OFR2 predicts that VRuIr₆ in P4/mmm has a volume of 13.9 Å³ per atom.

r²SCAN predicts that HfSnO₄ in I4₁/amd has a volume of 12.9 Å³ per atom.

PET-OMAD-S (machine-learned potential) gives BiSbSe3 in P21/m a volume of 29.1 Å³ per atom.

PET-OMat-S (machine-learned potential) gives LaAuS₂ in P2₁/m (under uniaxial strain of +3.6% in the [100] direction) (remark: doubtful) a volume of 32.1 Å³ per atom.

LDA predicts that Ag₄Zn in Immm has a volume of 15.6 Å³ per atom.

r2SCAN+rVV10 predicts that Al₂InP₃ in P6₃22 (-2.4% equibiaxial strain in (101̄0)) has a volume of 17.3 Å³ per atom.

When CuTlSe2 (I-42d) is measured, the volume is 24.81 Å³/atom (diffraction). rVV10 predicts that chalcopyrite CuTlSe₂ has a volume of 27.2 Å³ per atom.

GGA-PBEsol predicts that Zn₆SeTe₅ in R3 has a volume of 26.9 Å³ per atom.